Calculated properties

Sr2CoZr2O7 (Cmcm) by r2SCAN+U -> largest atomic moment 2.50 μB, magnetisation 0.00 T, lead of parallel spins over the best other order -9 meV per magnetic atom
In<sub>2</sub>ZrCl<sub>6</sub> (Fm-3m) by HSE06 -> calculated band gap 3.67 eV
Mn(NH3)2Cl2 (C2/m) by r2SCAN+rVV10 -> volume 11.2 Å³/atom
RhBe<sub>3</sub> (P6<sub>3</sub>/mmc), non-spin-polarized by r2SCAN -> energy of formation -0.46 eV/atom
MgGa<sub>2</sub>Te<sub>4</sub> (Pc) by r2SCAN+rVV10 -> net moment 0.00 μB/atom
FeMoO4·H2O (C2/c, #15) by r2SCAN+U -> volume 12.3 Å³/atom
RbAgPdF<sub>6</sub> (F-43m) by r2SCAN+rVV10 -> volume 16.6 Å³/atom
NaFe(SeO<sub>4</sub>)<sub>2</sub> (C2/m) by r2SCAN+U -> density 3.78 g/cm³
H<sub>2</sub>S<sub>3</sub>Cl<sub>3</sub>F<sub>3</sub> (P1) by r2SCAN+D4 -> density 2.08 g/cm³
Rb<sub>3</sub>Pd<sub>2</sub>Sc<sub>3</sub>Se<sub>10</sub> (Cm) by HSE06 -> calculated least direct gap 1.02 eV
Ta2NbNi3B3 (Amm2) by PBE -> energy of formation -0.56 eV/atom
CsW<sub>4</sub>O<sub>12</sub> (F-43m) by PBEsol (remark: the magnetic order is undecided) -> net moment 0.04 μB/atom
BaV8O20 (P2) by r2SCAN+U -> net moment 0.00 μB/atom
KOCN (P4mm) by r2SCAN -> electronic permittivity by r2SCAN 2.21
zavaritskite (BiOF) by HSE06 -> calculated band gap 4.46 eV; vs experiment: band gap = 3.93 eV (powder, diffuse reflectance)
Rb<sub>7</sub>Br<sub>9</sub> (P2/m) by r2SCAN+rVV10 -> net moment 0.00 μB/atom
LaNi2Al3 (Cmcm) by PBE -> volume 17.2 Å³/atom; vs experiment: volume = 17.06 Å³/atom (diffraction)
K4Au5Sn (Cm) by r2SCAN -> volume 28.6 Å³/atom
BeAl<sub>2</sub>O<sub>4</sub> (R-3m) by HSE06 -> energy of formation -3.06 eV/atom; vs experiment: BeAl2O4 (Pnma): formation enthalpy = -3.407 eV/atom (298 K, Kubaschewski's thermochemical tables)
FeTlAs (P4/mmm) by PBE -> net moment 0.00 μB/atom
NH<sub>2</sub>Cl<sub>3</sub> (P2<sub>1</sub>/m) by r2SCAN+D4 -> density 2.13 g/cm³, energy above competing phases 257 meV/atom
P<sub>4</sub>S<sub>5</sub>I<sub>2</sub> (P1) by r2SCAN+rVV10 -> density 2.79 g/cm³, energy above competing phases 88 meV/atom, cohesive energy 3.04 eV/atom
Na<sub>2</sub>PtAs (Cmcm) by r2SCAN -> volume 21.1 Å³/atom
Na<sub>2</sub>CdSiS<sub>4</sub> (I-4) by HSEsol -> volume 23.7 Å³/atom
RbBeTiF<sub>7</sub> (P3) by r2SCAN+U -> energy of formation -3.52 eV/atom
LaMgSi (Pnma) by r2SCAN -> density 4.33 g/cm³, energy above competing phases 34 meV/atom, cohesive energy 4.01 eV/atom, states at Fermi level 0.48 per eV per atom
Li<sub>5</sub>ReO<sub>6</sub> (C2/m) by r2SCAN -> volume 8.5 Å³/atom; vs experiment: volume = 8.70 Å³/atom (diffraction)
RbPbBr<sub>3</sub> (Pnma) by r2SCAN -> density 4.90 g/cm³, energy above competing phases -5 meV/atom, cohesive energy 2.98 eV/atom
Mn<sub>5</sub>O<sub>4</sub>F<sub>2</sub> (C2) by r2SCAN+U -> largest atomic moment 4.07 μB, magnetisation 0.00 T, lead of parallel spins over the best other order -117 meV per magnetic atom
Y<sub>2</sub>Cu<sub>3</sub>O<sub>6</sub> (C2/m) by r2SCAN -> calculated band gap 0.91 eV
Rb<sub>2</sub>CuTaSe<sub>4</sub> (Fddd) by r2SCAN -> net moment 0.00 μB/atom
Fe(OH)Cl<sub>2</sub>·H<sub>2</sub>O (P-1) by r2SCAN+rVV10 -> volume 13.4 Å³/atom